## Ba3W2O9 (R-3c), Gd_{Ba}, sublattice concentration 1/6
PBEsol results
unit-cell parameter a: 10.02 Å
cell length c: 13.71 Å
⟨d⟩ from the doped site to its 12 NNs: 2.815 Å
ΔV_atom/V_atom: -2.126 %

## LaNiIn (P-62m)
r²SCAN results
unit-cell parameter a: 7.515 Å
cell length c: 4.110 Å
mass per unit volume: 7.743 g/cm³
mean nearest-neighbor separation: 2.881 Å
shortest interatomic contact: 2.732 Å
experimental value: a = 7.613, c = 4.035 Å (Fe2P type)

## HfZrSe3Te (P-3m1), As_{Se} (site 1 of 3), sublattice concentration 1/18
r²SCAN+D3(BJ) results
unit-cell parameter a: 3.814 Å
cell length c: 25.11 Å
⟨d⟩ from the doped site to its 3 NNs: 2.634 Å
ΔV_atom/V_atom: -1.283 %

## CoPdSb2 (P-3m1)
r²SCAN results
unit-cell parameter a: 3.976 Å
cell length c: 5.388 Å
mass per unit volume: 9.206 g/cm³
mean nearest-neighbor separation: 2.604 Å
shortest interatomic contact: 2.574 Å

## GaAl7As4Sb4 (R3m)
r²SCAN results
unit-cell parameter a: 4.187 Å
cell length c: 82.27 Å

## EuCuGa3 (I4mm)
PBEsol results
remark: not the ground state
unit-cell parameter a: 4.172 Å
cell length c: 10.45 Å
mass per unit volume: 7.756 g/cm³
mean nearest-neighbor separation: 2.545 Å
shortest interatomic contact: 2.366 Å
experimental value: a = 4.259, c = 10.69 Å (293 K, diffraction)

## Zr2ZnIn (I4/mmm)
r²SCAN results
unit-cell parameter a: 4.389 Å
cell length c: 8.391 Å
mass per unit volume: 7.453 g/cm³
mean nearest-neighbor separation: 3.036 Å
shortest interatomic contact: 3.036 Å

## BaFeN3 (C2/m)
r²SCAN results
unit-cell parameter a: 11.43 Å
unit cell dimension b: 4.585 Å
cell length c: 7.287 Å
mass per unit volume: 4.117 g/cm³
mean nearest-neighbor separation: 1.725 Å
lattice angle β of the conventional cell: 96.29 °